With r2SCAN meta-GGA, we obtain for monoclinic Ni$_{5}$Pt$_{3}$Ge$_{3}$Si$_{5}$ in Cm, #8 (at a pressure of 3 GPa) an atomic volume of 13.4 Å^3/atom.
Calculations on RbKAgSb in P-6m2 with SevenNet-l3i5 (machine-learned potential) yield an atomic volume of 35.0 Å^3/atom.
Calculations on orthorhombic Au$_{5}$Cr in Cmmm, #65 ([010] axis strained uniaxially by -2.4%) with PET-OMat-S (machine-learned potential) yield an atomic volume of 17.4 Å^3/atom.
With BEEF-vdW, we obtain for tetragonal Bi$_{2}$CoLa$_{4}$ in I4/mmm, #139 an atomic volume of 33.0 Å^3/atom.
With HSE06 hybrid DFT, we obtain for 211 MAX phase AlNb$_{2}$C an atomic volume of 14.4 Å^3/atom.
With r2SCAN meta-GGA, we obtain for hexagonal Cu$_{2}$Ni$_{5}$Ru in P-6m2, #187 (at a pressure of 2.5 GPa) an atomic volume of 11.3 Å^3/atom.
With EAM (force field), we obtain for C15 Co$_{2}$Ti in Fd-3m, #227 an atomic volume of 13.1 Å^3/atom. Experimentally, it has a volume of 12.55 Å³/atom (diffraction).
Calculations on monoclinic CuNCO in P2$_{1}$/m, #11 with HSE06+D3 yield an atomic volume of 14.5 Å^3/atom.
With MACE-MPA-0 (machine-learned potential), we obtain for hexagonal InCoSc$_{3}$ in P6$_{3}$/mmc, #194 ([1-100] axis strained uniaxially by -0.8%) an atomic volume of 20.8 Å^3/atom.
Calculations on triclinic Ni$_{5}$Rh$_{4}$Co$_{2}$ in P-1, #2 with HSE06 hybrid DFT (remark: doubtful) yield an atomic volume of 12.7 Å^3/atom.
Calculations on 1T-NbS2 in P-3m1 (+2% uniaxial strain along [11-20]) with rev-vdW-DF2 yield an atomic volume of 19.1 Å^3/atom.
With r²SCAN+rVV10, we obtain for 2H-WSSe an atomic volume of 19.2 Å^3/atom.
With LAK, we obtain for hexagonal SnCu$_{2}$Zr in P6$_{3}$/mmc, #194 an atomic volume of 17.6 Å^3/atom.
Calculations on rhombohedral AlTi$_{3}$Ni$_{3}$Ru in R3m, #160 with DFT (PBEsol) yield an atomic volume of 13.3 Å^3/atom.
With MACE-MPA-0 (machine-learned potential), we obtain for Ga2SbAs in Cmmm an atomic volume of 28.6 Å^3/atom.
Calculations on tetragonal Au$_{2}$AgPSe$_{4}$ in I-42m, #121 with vdW-DF3-opt1 yield an atomic volume of 24.5 Å^3/atom.
Calculations on cubic ScSrBa$_{2}$O$_{6}$ in Fm-3m, #225 (at a pressure of 2 GPa) with SevenNet-l3i5 (machine-learned potential) yield an atomic volume of 17.1 Å^3/atom.
With HSE12s, we obtain for tetragonal AgCsBr$_{2}$ in P4/nmm, #129 an atomic volume of 36.9 Å^3/atom. In experiments on AgCsBr2 (Cmcm), the volume is 33.86 Å³/atom (diffraction).
Calculations on rhombohedral Rh$_{3}$FeCa$_{2}$ in R-3m, #166 with SevenNet-0 (machine-learned potential) (remark: not the ground state) yield an atomic volume of 17.7 Å^3/atom.
Calculations on monoclinic Sr$_{2}$Ge$_{3}$S$_{8}$ in C2/m, #12 with HSE06 hybrid DFT yield an atomic volume of 23.1 Å^3/atom.
With DFT (PBEsol), we obtain for monoclinic HfAg$_{3}$F$_{7}$ in Cm, #8 an atomic volume of 14.5 Å^3/atom.
With DFT-LDA, we obtain for hexagonal Ni$_{7}$Nb in P-6m2, #187 an atomic volume of 10.7 Å^3/atom.
Calculations on orthorhombic CdAu$_{2}$GeSe$_{2}$Te$_{2}$ in Fmm2, #42 with PET-OMAD-S (machine-learned potential) yield an atomic volume of 28.2 Å^3/atom.
Calculations on Ga5N4P in I-4m2 with SevenNet-0 (machine-learned potential) yield an atomic volume of 13.4 Å^3/atom.